First-principles data

Sr2RuFeSe6 (space group C2/m)
functional: OFR2
remark: not the ground state
density of states within about 0.2 eV of the Fermi energy: 0.720 states/eV per atom
spin polarisation of the electronic states near the Fermi level: -6.71 %
maximum site-projected spin moment: 3.168 μB

chalcopyrite MgSiAs2, +0.75% shear strain between [100] and [001]
functional: CAM-B3LYP
calculated bandgap energy: 4.47 eV
expt.: unstrained MgSiAs2 (I-42d): band gap = 1.83 eV

Sr2ZrPt3Sb4 (space group P-4m2), +2.4% biaxial strain in the (001) plane, other dimensions held
functional: HSE12s+SOC
calculated bandgap energy: 0.00 eV

Mn3Se4 (space group P63/m)
functional: DFT (PBEsol)
crystal density: 6.062 g/cm3
mean NN distance: 2.454 angstrom
unit cell dimension a: 9.272 angstrom
unit-cell parameter c: 3.537 angstrom
average Mn-site bond length (6 nearest neighbors): 2.478 angstrom

rock-salt KBr (space group Fm-3m)
functional: DD-RSH-CAM
calculated direct gap E_g,dir: 7.635 eV
expt.: band gap = 7.4 eV

Ti2Fe3Al (space group P4/mmm)
functional: WC
E_form: -0.46 eV per atom

TiRh5 (space group Cmmm)
functional: MACE-MPA-0 (machine-learned potential)
remark: without LO-TO splitting
maximum zone-center phonon frequency (no LO-TO splitting): 210 1/cm

Mg2MnIBr5 (space group Cm), spins alternating (110) planes
functional: vdW-DF2
net magnetic moment μ: 0.00 μB per atom

Hf2NbVO8F2 (space group Cm), at 4 GPa
functional: DFT-LDA
calculated bandgap energy: 2.98 eV

beta-quartz SiO2, +1.6% uniaxial strain along [0001]
functional: HSE06@PBE
calculated bandgap energy: 7.49 eV
expt.: unstrained SiO2 (phase not stated): band gap = 9.0 eV (indirect)

Sc5P4S (space group I4/mmm)
functional: DFT (PBEsol)
E_form: -1.69 eV per atom

TiVIr6 (space group P-6m2), at 10 GPa
functional: HSE06 hybrid DFT
calculated bandgap energy: 0.00 eV

MnIr2Zn (space group P4/mmm)
functional: LDA (VWN)
remark: not the ground state; doubtful
net magnetic moment μ: 0.00 μB per atom

ZnBi2Te (space group R3m), on the lattice of ZnSb2Te
functional: PET-OMAD-S+D3(BJ) (machine-learned potential)
elastic tensor component C44: 9.10 GPa
polycrystalline Poisson's ratio ν (Hill average): 0.404

BaRhSO6 (space group P312), +2.25% shear strain between [0001] and [11-20]
functional: AM05
density of states within about 0.2 eV of the Fermi energy: 0.662 states/eV per atom
spin polarisation of the electronic states near the Fermi level: -5.09 %
maximum site-projected spin moment: 0.078 μB

Ca3WO6 (space group Fm-3m), at 3 GPa
functional: DFT (PBEsol)
V/N: 13.2 Å^3/atom
expt.: Ca3WO6 (P21/c) at ambient pressure: volume = 12.91 Å³/atom (diffraction)

CdGe2Br6 (space group C2/m), on the lattice of PbGe2Br6
functional: r2SCAN+rVV10
E_onset (α = 10 μm⁻¹): 3.518 eV
reflectivity at 589 nm: 17.79 %
RI at 589 nm: 2.459
k at 589 nm: 0.000
RI at 193 nm: 0.978
k at 193 nm: 1.985

CoAu4Ni2Cu (space group P4mm)
functional: r2SCAN meta-GGA
net magnetic moment μ: 0.38 μB per atom

Al4Se3S2 (space group C2/m)
functional: r2SCAN meta-GGA
E_form: -0.81 eV per atom

IrN2 (space group P21/c), -1% uniaxial strain along [010]
functional: r2SCAN meta-GGA
V/N: 9.2 Å^3/atom

Cu12In3Sn (space group P4/mmm)
functional: r2SCAN meta-GGA
E_form: 0.03 eV per atom

VMo8 (space group I4/mmm), +1.6% biaxial strain in the (001) plane
functional: r2SCAN meta-GGA
strain perpendicular to the (001) plane: -1.018 %

Au5AgSb (space group P4/mmm), -3% biaxial strain in the (100) plane
functional: rSCAN
density of states within about 0.2 eV of the Fermi energy: 0.357 states/eV per atom

Nb2AgCo3 (space group R-3m)
functional: MACE-MPA-0 (machine-learned potential)
E_form: 0.17 eV per atom

SrNiGe2 (space group Cmcm), -1.2% biaxial strain in the (010) plane
functional: DFT (PBEsol)
density of states within about 0.2 eV of the Fermi energy: 0.497 states/eV per atom
energy relative to the unstrained structure: 1.985 meV atom⁻¹
half-trace of the in-plane stress tensor (compression negative): -1.379 GPa

BaHfAsPO8 (space group Cm), +1.6% biaxial strain in the (100) plane
functional: HSE06 hybrid DFT
remark: doubtful
m_h* (harmonic average over directions): 3.718 m_0

rock-salt ZrN (space group Fm-3m), +2.25% shear strain between [001] and [110]
functional: r2SCAN meta-GGA
mean NN distance: 2.294 angstrom
shortest bond length from Zr to its first coordination sphere: 2.294 angstrom
distance from Zr to its farthest first-shell neighbor: 2.294 angstrom

Y2MnZrS6 (space group R3), +1.6% biaxial strain in the (10-10) plane
functional: TM
net magnetic moment μ: 0.50 μB per atom

H4Hg2N2BrCl (space group Pmm2), +2.4% biaxial strain in the (001) plane
functional: HSE06+BSE
589 nm refractive index with excitonic contributions included: 2.139

ordered Cd0.5Hg0.25Zn0.25S (space group Cm)
functional: WC
m_h* (harmonic average over directions): 0.303 m_0
energy measured from that of the Pm ordering with an unlike-pair fraction of 62%: -4.479 meV atom⁻¹

Zr2Au4Cd3 (space group C2/m)
functional: PET-MAD-S 1.6 (machine-learned potential)
V/N: 19.5 Å^3/atom

Ca2PtNi3 (space group R-3m)
functional: r2SCAN+rVV10
E_form: -0.40 eV per atom